DFT results

formula, space group, system, functional, remark, result, expt.
Sr2CuO2I2, -, isolated sheet, RPBE+U, doubtful, density of states within about 0.2 eV of the Fermi energy 0.143 states/eV per atom, -
ordered Hf0.5Zr0.25Ti0.25Si, Pm, -, GGA-PBEsol, -, unit cell dimension a 5.173 Å; length of lattice vector b 3.727 Å; c-axis length 6.775 Å; density ρ 7.734 g/cm3; average nearest-neighbour interatomic distance 2.547 Å; β (conventional cell) 90.59 degrees, -
tetragonal SrTiO3, I4/mcm, +3% uniaxial strain along [001], GGA-PBE, -, theoretical Eg^dir 2.069 eV, "unstrained SrTiO3 (perovskite, I4/mcm): band gap 3.26 eV (single crystal, 3 K, optical absorption)"
GaAs (gallium monoarsenide), -, (001)-plane biaxial strain: -1.5%, SevenNet-0 (machine-learned potential), -, volume 23.4 Å^3/atom, unstrained GaAs (F-43m): volume 22.59 Å³/atom (diffraction)
luzonite Ga0.75Al0.25As, P-43m, (001)-plane biaxial strain: +1.2%, r²SCAN, -, density ρ 4.792 g/cm3; average nearest-neighbour interatomic distance 2.468 Å; shortest center-to-vertex distance in the Ga coordination polyhedron 2.471 Å; d_max from Ga to its first coordination shell 2.473 Å; out-of-plane strain ε⊥ for the (001) orientation -1.086 %, -
Sc2InGa3N6, Pm, (001)-plane biaxial strain: -1%, GGA-PBEsol, -, volume 10.4 Å^3/atom, -
Na3NbO8, I-42m, -, GGA-PBE, doubtful, directional harmonic mean hole mass ⟨1/mh*⟩⁻¹ 5.657 m₀, -
ordered In0.25Sc0.25Al0.5N, P-42m, -, GGA-PBE, -, density ρ 4.370 g/cm3; average nearest-neighbour interatomic distance 1.983 Å; unit cell dimension a 4.629 Å; c-axis length 4.784 Å; average Sc-site bond length (4 nearest neighbors) 2.093 Å, -
filled skutterudite LaFe4P12, -, (001)-plane biaxial strain: +0.5%, MACE-MPA-0 (machine-learned potential), -, ΔE vs. the undeformed cell 0.866 meV per atom; mean biaxial stress (tension positive) 1.942 GPa, -
CuBiO2, Immm, (010)-plane biaxial strain: -1.5%, vdW-DF-C09, -, conduction-band effective mass 0.33 m₀, -
ordered Ta0.5Nb0.5O2, P-421m, -, GGA-PBEsol, -, density of states within about 0.4 eV of the Fermi energy 0.458 states/eV per atom, -
CdI2-type hafnium(IV) selenide, -, shear strain of +1.5% between the [11-20] and [0001] directions, PET-OMat-S+D3(BJ) (machine-learned potential), -, lowest ω_opt(Γ) (< 0 if imaginary) 87.81 1/cm, -
LiNbO3-type zinc metatitanate, -, -, PBE+U, -, theoretical E_gap 2.96 eV, ZnTiO3 (R-3): band gap 3.1 eV
α-zirconium, -, at a pressure of 4 GPa, DFT-LDA, -, density of states within about 0.2 eV of the Fermi energy 1.023 states/eV per atom; average Fermi velocity 3.666 10⁵ m/s, -
ordered Sn0.625Ge0.375, P-43m, (001)-plane biaxial strain: +2.4%, MACE-MPA-0 (machine-learned potential), -, volume 31.0 Å^3/atom, -
LaAg5, P6/mmm, -, GGA-PBEsol, -, formation energy from the elements -0.16 eV atom⁻¹, -